ZrW₄Se₁₀ in P-3m1 | rSCAN (remark: doubtful: it includes the strain energy of another functional's geometry) | E_f -0.52 eV per atom
HfTaF₆ in Fm-3m | WC (remark: doubtful: a missing or small moment may come from starting with too little spin, or none) | E_f -2.99 eV per atom
RuTeCl in P1 | r2SCAN+rVV10 | crystallographic density Dx 6.322 g/cm^3 | mean NN distance 2.458 Å | unit cell dimension a 6.239 Å | cell length b 6.908 Å | cell length c 7.410 Å
ZrRuCoGa in P-42m | WC (remark: doubtful: it includes the strain energy of another functional's geometry) | energy relative to the F-43m ordering -1.621 meV/atom
Al₅As₄Bi in I-4 | r²SCAN | V/N 24.4 A^3/atom
ZnY2SiN4 in I-42m | evGW0@PBEsol | computed Eg 1.58 eV
VPt₃ in P6₃/mmc | HSE | V/N 14.7 A^3/atom [experiment: VPt3 (Pm-3m): volume 14.49 Å³/atom (diffraction)]
PtPdGe₂ in Pmn2₁, (001) in-plane biaxial strain of +0.75% | r²SCAN | mean density of states in a window of roughly ±0.2 eV centred on EF 0.244 states/eV per atom | strain-induced change in total energy 1.190 meV/atom | mean in-plane stress (negative in compression) 1.577 GPa
InBP₂ in P3m1, (0001) in-plane biaxial strain of +0.75% | r²SCAN | out-of-plane strain ε⊥ for the (0001) orientation -0.225 %
Ru₅RhPt₂ in P3m1 | GGA-PBEsol | unit cell dimension a 2.707 Å | cell length c 17.40 Å | crystallographic density Dx 15.02 g/cm^3 | mean NN distance 2.623 Å
BeHgZn₂Se₄ in R3m, uniaxial strain ∥ [0001]: +3%, transverse dimensions constant | r²SCAN | computed lowest direct band-gap energy E_dir 0.601 eV
tetradymite-type Bi2Te2Se in R-3m, +4.5% uniaxial strain along [11-20] | optB86b-vdW | computed Eg 0.00 eV [experiment: unstrained Bi2Te2Se (kawazulite, rhombohedral tetradymite-type, R-3m): band gap 0.3 eV (single crystal, 295 K, infrared reflectance with Kramers-Kronig analysis)]
TiSiO4 in Cmmm | MACE-MPA-0 (machine-learned potential) (remark: without LO-TO splitting) | highest-frequency Γ mode without LO–TO splitting 833 cm⁻¹
FeAlGe in I4mm | r²SCAN | mean density of states in a window of roughly ±0.2 eV centred on EF 0.190 states/eV per atom | ⟨vF⟩ 5.492 10⁵ m/s | spin polarisation of the electronic states near the Fermi level 99.99 % | Hill-averaged shear modulus GH 89.14 GPa | Hill-averaged Young's modulus 223.6 GPa | maximum spin magnetic moment on a single atom 1.315 Bohr magnetons
BaPb₆ in Cmcm | HSE | computed Eg 0.00 eV
FeCSi in C2/m, spins ferromagnetic | HSE | maximum spin magnetic moment on a single atom 1.110 Bohr magnetons